Within DFT (r2SCAN), chalcopyrite zinc germanium phosphide (I-42d, #122) is found to have a volume per atom of 20 Å³/atom. In experiments on it, the volume is 20.05 Å³/atom (diffraction). wurtzite GaN (P63mc) was studied in DFT (PBE), where its mean electronic dielectric constant ε_∞ equals 6.021 and its n_∞ (orientational average) equals 2.454. In the lab, it shows an electronic permittivity of 5.2 and a refractive index of 2.5 (wurtzite). Within DFT (PBE), a neutral C vacancy defect (site 3 of 5) in GeSi4C5 (Cm, #8) (30-atom cell, from the pure elements) is found to have an E_f of 4.2 eV. Cl on the Te site in PtBiTe (P213, #198) (1 in 8) was studied in DFT (r2SCAN), where its substitutional energy equals 0.2 eV.